Calculated properties

Q: What does PET-OMat-S (machine-learned potential) give for Ti4GeBCP (P-6m2) (2/2 SL)?
A: The volume per atom is 13.5 Å³/atom.

Task: estimate the r²SCAN result for CdHgSe2 (P4/nmm) (4/4 SL).
Answer: volume per atom 23.5 Å³/atom

Task: estimate the PET-MAD-S 1.6 (machine-learned potential) result for BaPdAgBi2 (P4/nmm).
Answer: volume per atom 27.6 Å³/atom

Q: What does HSE06+D3 give for ZrTiSe2H2Br2 (R3m) (2/2 SL)?
A: The volume per atom is 18.0 Å³/atom.

Q: What does GGA-PBEsol give for Fe3Co2Ir2Cu (P4mm) (1/1 SL)?
A: The volume per atom is 11.9 Å³/atom.

Q: What does GGA-PBEsol give for delta-vanadium nitride?
A: The volume per atom is 8.5 Å³/atom.
When VN (Fm-3m) is measured, the volume is 8.77 Å³/atom (diffraction).

Task: estimate the MACE-MPA-0 (machine-learned potential) result for TiCo3 (I4/mmm).
Answer: volume per atom 11.8 Å³/atom
Measurements on TiCo3 (Pm-3m) find a volume of 11.80 Å³/atom (diffraction).

Q: What does r²SCAN give for NbPd (P4/nmm)?
A: The volume per atom is 16.5 Å³/atom.

Task: estimate the r²SCAN result for ZrIr2Cu (P4/mmm).
Answer: volume per atom 15.1 Å³/atom

Q: What does GGA-PBEsol give for chalcopyrite zinc silicon arsenide (I-42d)?
A: The volume per atom is 21.4 Å³/atom.

Task: estimate the r²SCAN result for Heusler FeCo2Ge.
Answer: volume per atom 11.6 Å³/atom

Q: What does MACE-MPA-0 (machine-learned potential) give for La2Ir3NiAs4 (P-4m2)?
A: The volume per atom is 18.9 Å³/atom.

Q: What does GGA-PBEsol give for Nb2SnSiAs2 (P21/m) (2/2 SL)?
A: The volume per atom is 17.6 Å³/atom.

Task: estimate the MACE-MPA-0 (machine-learned potential) result for Ni4CuAgPb2 (P21/m) (2/2 SL) (remark: doubtful).
Answer: volume per atom 15.0 Å³/atom

Q: What does MACE-MPA-0 (machine-learned potential) give for HfFeIr2Co2AlGa (Pm) (2/2 SL)?
A: The volume per atom is 13.9 Å³/atom.

Task: estimate the GGA-PBEsol result for Cd5Y (Cmmm).
Answer: volume per atom 22.0 Å³/atom